Simulation summary

## SiCH3 in P-3
r²SCAN+rVV10 results
density: 1.44 g/cm³
energy above competing phases: 68 meV/atom
cohesive energy: 4.06 eV/atom

## Fe3Ge in Pm-3m
r2SCAN meta-GGA results
largest atomic moment: 2.73 μB
magnetisation: 1.85 T
size of the spin polarisation at Fermi level: 19 %
lead of parallel spins over the best other order: 156 meV per magnetic atom
experiment: ordered moment 2.2 μB (for Fe, by magnetisation measurements), saturation moment per atom 1.65 μB (cubic L1_2 (ε1), 0 K)

## Ti3SnO8 in Pm
B3LYP results
volume: 12.3 Å³/atom

## La6Co2Ga in Immm
r2SCAN meta-GGA results
calculated band gap: 0.00 eV

## Pb2Ce2N2Se3 in R-3m, temperature: 600, bands: hse06, carriers: electrons, doping: 19
phonons at Γ and the response to a field (r²SCAN) results
static permittivity, as AMSET was given it: 47.8
polar phonon's effective energy: 28 meV

## In4WO5 in I4/m
r²SCAN+rVV10 results
shear modulus: 54 GPa
Young's modulus: 137 GPa

## Se8S in C2
HSE06 hybrid DFT results
calculated least direct gap: 2.03 eV

## 2H-LiNbSe2 in P63/mmc
HSE06 hybrid DFT results
energy of formation: -1.25 eV/atom

## Cu2CmBS4 in P3_121
r2SCAN meta-GGA results
energy of formation: -0.98 eV/atom

## CaGaB3O7 in Cmme
r2SCAN meta-GGA results
energy of formation: -2.69 eV/atom

## AlMoReO6 in P4_2nm
r2SCAN meta-GGA results
volume: 10.1 Å³/atom

## V2Mo2O11 in C2/m, gap: HSE06, wavelength: 248, period: 100, width: 30, height: 150
an index that was given by hand results
remark: with an index that was given by hand
wire-grid extinction ratio at 248 nm: 56.2 dB
wire-grid transmittance at 248 nm: 41 %
film's refractive index n at 248 nm: 2.80
film's extinction coefficient k at 248 nm: 1.55

## TaBO4 in I4_1/a
r2SCAN meta-GGA results
calculated least direct gap: 3.74 eV

## Y2Hg9Ge4F24 in P-1, wavelength: 633, thickness: 10
r²SCAN+D4, from the optical spectrum results
plasma energy of the free electrons: 4.49 eV

## PH2F3 in Imm2
r²SCAN+rVV10 results
volume: 11.2 Å³/atom

## Hf3ZrTa4Nb8 in Pm-3m
GGA-PBEsol results
bulk modulus: 155 GPa